breithauptite (nickel antimonide) was studied in DFT (r2SCAN), where its V/N equals 17.1 Å^3/atom. In experiments on it, the volume is 17.22 Å³/atom (diffraction).
Within optB88-vdW, NiAs-type PtSn (P63/mmc) is found to have a V/N of 21.5 Å^3/atom. As measured, PtSn (P63/mmc) has a volume of 19.91 Å³/atom (diffraction).
Within PET-OMat-S (machine-learned potential), KF (Fm-3m) (+1% biaxial strain in the (001) plane) is found to have a V/N of 20.2 Å^3/atom. Experiment gives unstrained KF (Fm-3m) a volume of 19.11 Å³/atom (diffraction).
Within DFT (r2SCAN), SnGaPbH (P3m1) is found to have a V/N of 21.4 Å^3/atom.
Within DFT (PBE), 3C-silicon carbide (F4̄3m) is found to have a V/N of 10.5 Å^3/atom. In experiments on it, the volume is 10.35 Å³/atom (diffraction).
rock-salt PbSe (Fm-3m) was studied in DFT (PBEsol), where its V/N equals 28.3 Å^3/atom. Experimentally, it has a volume of 28.45 Å³/atom (120 K, diffraction).
Within DFT (r2SCAN), epsilon-TiH2 (I4/mmm) is found to have a V/N of 7.1 Å^3/atom. In the lab, it shows a volume of 7.25 Å³/atom (diffraction).
Within DFT (PBEsol), B3 aluminum arsenide (+0.5% uniaxial strain along [111]) is found to have a V/N of 22.9 Å^3/atom. As measured, unstrained AlAs (F-43m) has a volume of 22.67 Å³/atom (diffraction).
B3 beryllium sulfide was studied in PET-OMAD-S (machine-learned potential), where its V/N equals 14.2 Å^3/atom.
Within DFT (PBEsol), galena (lead sulfide) (Fm3̄m) is found to have a V/N of 25.7 Å^3/atom. Experiment gives it a volume of 25.98 Å³/atom (200 K, diffraction).
GaBAsSb (R3m) (+1.6% biaxial strain in the (0001) plane) was studied in DFT-LDA, where its V/N equals 20.3 Å^3/atom.
Within rev-vdW-DF2, boron nitride (Fmm2) (-1.5% biaxial strain in the (010) plane) is found to have a V/N of 8.7 Å^3/atom. As measured, unstrained BN (F-43m) has a volume of 5.91 Å³/atom (diffraction).
Na₈S₃O (Pm3̄m) was studied in PET-OMAD-S (machine-learned potential), where its V/N equals 20.6 Å^3/atom.
CaCN2 (R-3m) was studied in DFT (PBE), where its V/N equals 14.8 Å^3/atom. When CaCN2 (R-3m) is measured, the volume is 14.54 Å³/atom (diffraction).
Within DFT (PBE), germanium-I (+1.5% biaxial strain in the (001) plane) is found to have a V/N of 24.5 Å^3/atom. Experimentally, unstrained Ge (Fd-3m) has a volume of 22.64 Å³/atom (298 K, diffraction).
Ca3NSb (Pm-3m) (-1% biaxial strain in the (111) plane) was studied in DFT (PBEsol), where its V/N equals 21.9 Å^3/atom. As measured, unstrained Ca3NSb (Pm-3m) has a volume of 22.87 Å³/atom (diffraction).